simple cubic Si (at a pressure of 10 GPa) was studied in LAK, where its V/N equals 14.7 Å³/atom. As measured, Si (Fd-3m) at ambient pressure has a volume of 20.02 Å³/atom (diffraction).
Within DFT (PBEsol), Al3AsP2 (space group No. 44) is found to have a formation energy per atom of -0.52 eV/atom.
Within DFT (PBEsol), Nb2MoVO8 (space group Pm) (-1% uniaxial strain along [100]) is found to have a cell parameter a of 4.748 Å, a lattice constant b of 2.874 Å, a c-axis lattice parameter of 9.659 Å, a crystallographic density D_x of 5.804 g/cm³, a mean distance to the closest neighbouring atom of 1.964 Å and a distance from niobium to the closest atom in its first coordination shell of 1.941 Å.
Within PET-OMat-S (machine-learned potential), CoCuLaSi2 (space group No. 119) is found to have a lowest zone-center optical phonon frequency (negative if imaginary) of 123.4 cm⁻¹.
Within DFT-LDA, cubic GaSb is found to have a Hill shear modulus of 33.49 GPa, an E_Hill of 83.79 GPa, a second-order elastic constant C11 of 87.39 GPa, a second-order elastic constant C12 of 40.39 GPa, a second-order elastic constant C44 of 42.47 GPa and a ν_VRH of 0.251. As measured, it has a shear modulus of 34.2 GPa (isotropic average of measured elastic constants), a Young's modulus of 88 GPa (zincblende, isotropic polycrystal average), a C11 of 88.42 GPa (zincblende, 298 K), a C12 of 40.4 GPa (single crystal, 298 K, adiabatic), a C44 of 43.16 GPa (298 K, ultrasonic wave velocities) and a Poisson's ratio of 0.3 (sphalerite).
Within DFT (PBE), BaCaO6Ti2 (space group No. 123) (uniaxial strain ∥ [001]: +1%) (remark: doubtful) is found to have a harmonic mean of the directional hole effective masses of 1.229 m₀.
F8K2Mn2Sr (space group No. 166) was studied in PBE+U, where its formation energy per atom equals -3.16 eV/atom.
Fe3Ni2 (space group Fmmm) (+1% biaxial strain in the (001) plane, other dimensions held) was studied in rSCAN, where its net magnetic moment μ equals 1.88 μ_B/atom. In the lab, unstrained Fe0.6Ni0.4 (alloy, Fm-3m) shows a saturation moment per atom of 1.82 μB.
Within DFT (PBE), ilmenite-type CoMnO3 is found to have a B_0 of 184 GPa.
Within SevenNet-0 (machine-learned potential), As2GeS2Te2 (space group No. 119) is found to have a formation energy per atom of 0.10 eV/atom.
Within r2SCAN meta-GGA, HfMo3N6Ti2 (space group No. 156) ((0001) biaxial strain, ε = +1.6%) is found to have a V/N of 10.4 Å³/atom.
HfSi4C3Ge2 (space group R3m) was studied in TPSS, where its calculated VBM–CBM gap equals 0.00 eV.
Within rSCAN, a sheet of MoTe2 is found to have an ionisation energy of 5.12 eV.
Bi2CaO6Sn (space group No. 148) ((0001) biaxial strain, ε = -1.5%) was studied in DFT (PBE) (remark: doubtful), where its harmonic mean of the directional hole effective masses equals 4.944 m₀.
Within r²SCAN+D3(BJ), Ag2CuSn (space group No. 119) (remark: doubtful) is found to have an avg. Fermi velocity v_F of 9.701 10⁵ m/s.
Within rSCAN, C5Zr6 (space group No. 12) is found to have a calculated VBM–CBM gap of 0.00 eV.